Computed values

crystal  space group  case  method  remark  result  expt.
tetragonal Ni₄PtFe₅  P4/mmm, No. 123  -  GGA-PBEsol  -  bulk modulus 220 GPa  -
Mo5Si3  P63/mcm  Nb substituting for Mo (15-fold site), 1 in 20  GGA-PBE  -  lattice constant a 7.320 Å; lattice constant c 5.077 Å; mean distance from the doped site to its 15 nearest neighbours 2.960 Å; change in volume per atom 0.518 %  -
VCoSi  Pnma  (010) surface, 5.3 Å film  GGA-PBEsol  -  mean distance to the nearest neighbour 2.269 Å; distance between the film's outermost nuclei 3.950 Å; shortest distance between two atoms 2.197 Å  -
PdNiInSb  Pmn21  (100) surface, 3.6 Å film  optB88-vdW  -  density of states within about 0.2 eV of the Fermi level 0.652 states/eV per atom  -
HfSnS2Se2  P3m1  I substituting for S (next to 3 Hf), 1 in 8  r²SCAN+rVV10  doubtful: it includes the strain energy of another functional's geometry  substitution energy 1.04 eV  -
CdZnO2  P3m1  (11-20) surface, 3.4 Å film  GGA-PBE  -  surface energy 0.56 J/m²  -
orthorhombic AgK₂As  Cmcm, No. 63  -  HSE06+D3(BJ)  -  computed band gap 1.68 eV  -
hexagonal MoZrN₂ (112̄0) surface  P6̄m2, No. 187  slab thickness = 7.4 Å  GGA-PBEsol  -  work function 3.82 eV  -
orthorhombic osmium diantimonide (OsSb₂)  Pnnm, No. 58  antimony-site tellurium (TeSb), 1 out of 16  GGA-PBE  -  lattice constant a 6.005 Å; lattice constant b 6.743 Å; lattice constant c 3.277 Å; mean distance from the doped site to its 6 nearest neighbours 2.927 Å; change in volume per atom 0.403 %  -
Ta3N5  Cmcm  (001) surface, 15.4 Å film  RPBE  doubtful: it includes the strain energy of another functional's geometry  surface energy 1.48 J/m²  -
rock-salt sodium bromide (001) surface  Fm3̄m, No. 225  slab thickness = 12.1 Å  GGA-PBE  -  computed band gap 4.19 eV  bulk NaBr (Fm-3m): band gap 7.1 eV
orthorhombic ScHO₂  Cmc2₁, No. 36  isolated sheet, N = 2 layers  HSE  -  computed band gap 5.44 eV  -
fcc calcium  Fm3̄m, No. 225  -  WC  -  density of states within about 0.4 eV of the Fermi level 1.186 states/eV per atom  -
monoclinic AgMo  P2₁/m, No. 11  molybdenum-site titanium (TiMo), 1 out of 16  GGA-PBEsol  -  density of states within about 0.4 eV of the Fermi level 0.585 states/eV per atom  -
rhombohedral BST50 (BaSrTi₂O₆)  R3m, No. 160  -  rigid-ion Morse (force field)  doubtful  volume 12.5 Å³ per atom  -
orthorhombic CuBe₃O₄  Amm2, No. 38  oxygen-site chlorine (ClO) (next to 4 Be), 1 out of 16  GGA-PBE  -  net spin moment of the cell 2.953 μB; largest spin moment on one atom 0.483 μB  -
1T-NbSe2  P-3m1  -  GGA-PBE  doubtful: it includes the strain energy of another functional's geometry  formation energy -0.81 eV per atom  -
WMoO6  P4cc  -  LDA  doubtful  mean electron effective mass 0.22 electron masses  -
Cd2ZnS2Se  Imm2  -  GGA-PBEsol  -  volume 23.9 Å³ per atom  -
antifluorite magnesium stannide  -  neutral magnesium vacancy (VMg), 24-atom cell, Mg-rich growth conditions  PET-OMAD-S (machine-learned potential)  -  formation energy 1.37 eV  -
gamma-tin(II) fluoride  -  -  GGA-PBEsol  -  volume 17.5 Å³ per atom  SnF2 (P212121): volume 18.11 Å³/atom (diffraction)
monoclinic ZnPd₄Mn  P2₁/m, No. 11  -  GGA-PBE  not the ground state  shortest distance between two atoms 2.600 Å  -
In2SeS  P1  neutral Se vacancy (site 2 of 4), 32-atom cell  HSE06@PBE  -  computed widest gap near the Fermi level 0.972 eV; computed gap between filled and empty levels 0.972 eV  -
bcc metallic lithium (110) surface  -  slab thickness = 9.7 Å  PET-MAD-S 1.6 (machine-learned potential)  -  surface energy 0.49 J/m²  -